DFT results

Calculations on B4PAsSb2 (space group R3m) with hybrid DFT (HSE06) yield a calculated energy gap of 1.1 eV.
With hybrid DFT (HSE06), we obtain for Nd2O2S (space group P-3m1) a calculated energy gap of 3.5 eV. Experiment gives Nd2O2S (P-3m1) a band gap of 4.28 eV (optical band gap).
Calculations on MgSeO3 (space group Pnma) with hybrid DFT (HSE06) yield a calculated energy gap of 5.6 eV.
With hybrid DFT (HSE06), we obtain for Ca3Cu2Al7 (space group C2/m) a calculated energy gap of 0.0 eV.
Calculations on a (001) film of Au3In (about 10 Å thick, with Al for the outermost In) with hybrid DFT (HSE06) yield a calculated energy gap of 0.0 eV.
With hybrid DFT (HSE06), we obtain for the (11-20) surface plane of Sc2C (space group P-3m1) (thickness t = 11.5 Å) a calculated energy gap of 0.0 eV.
Calculations on the (0001) surface plane of V2Ru (space group P-3m1) (thickness t = 13.3 Å) with PBEsol+DMFT yield a calculated energy gap of 0.0 eV.
With LDA (VWN), we obtain for Nb6CoRh (space group Pm-3) a calculated energy gap of 0.0 eV.
With r²SCAN-L, we obtain for an isolated sheet of SnZnSe2 (space group P63mc) (layer number N = 1) a calculated energy gap of 1.5 eV.
With hybrid DFT (HSE06), we obtain for the (11-20) surface of Nb4ZnSnC2 (space group P-6m2) (6.3 Å film) a calculated energy gap of 0.0 eV.
Calculations on Ti3RhZn2 (space group P4mm) with DFT-PBEsol yield a calculated energy gap of 0.0 eV.
Calculations on CmCl3 (space group P63/m) with DD-r²SCANH yield a calculated energy gap of 6.3 eV.
With HSE12s, we obtain for Ti3Cu2Ga (space group P4/mmm) a calculated energy gap of 0.0 eV.
Calculations on Sc4InSnC2 (space group P-6m2) with hybrid DFT (HSE06) yield a calculated energy gap of 0.0 eV.
Calculations on Hf2TiIrO8 (space group Cmm2) with HISS (remark: doubtful) yield a calculated energy gap of 2.1 eV.
Calculations on a (010) surface slab of Au2Ag6Sb (film thickness ~13 Å, plane indexed on the ordered lattice, Mg replacing the outermost Ag atoms) with DFT (r2SCAN) yield a calculated energy gap of 0.0 eV.
Calculations on Ni8InSn2 (space group Immm) with hybrid DFT (HSE06) yield a calculated energy gap of 0.0 eV.
Calculations on HfSi2 (space group P21/m) with hybrid DFT (HSE06) yield a calculated energy gap of 0.0 eV. Measurements on HfSi2 (Cmcm) find a band gap of 0 eV (metallic, no gap).
With hybrid DFT (HSE06), we obtain for the (001) surface plane of Ti2Ge (space group I4/mmm) (thickness t = 7.1 Å) a calculated energy gap of 0.0 eV.
With HISS, we obtain for the (110) surface plane of K2NiO2 (space group I4/mmm) (thickness t = 11.1 Å) a calculated energy gap of 4.9 eV.
Calculations on the (010) surface plane of V5Ru6Si (space group Cmmm) (thickness t = 19.0 Å) with N12 yield a calculated energy gap of 0.0 eV.
With DFT (LDA), we obtain for Cu2SnS3 (space group Cmc21) a calculated energy gap of 0.0 eV.
Calculations on the (010) surface plane of SrBiO2Br (space group P21/m) (thickness t = 10.6 Å) with hybrid DFT (HSE06) yield a calculated energy gap of 4.2 eV.
Calculations on an isolated sheet of HfZr2STe5 (space group Cm) (layer number N = 1) with optB88-vdW yield a calculated energy gap of 0.0 eV.